First-principles data

- Ca2SbH in P4/nmm, #129: GGA-PBEsol average electron effective mass 0.48 mₑ
- Ni3Sb in P63/mmc, #194: HSE06 hybrid DFT average volume per atom 12.5 Å^3/atom; vs experiment: Ni3Sb (Pmmn): volume 13.02 Å³/atom (diffraction)
- Cs3Bi3SeS5 in Cm, #8: PET-OMAD-S (machine-learned potential) aggregate shear-wave velocity V_S 1.814 km/s, Debye temperature (elastic) 193.2 K
- InIBr2 in Cm, #8: r2SCAN+rVV10 (remark: doubtful: it includes the strain energy of another functional's geometry) ΔE_f -1.11 eV atom⁻¹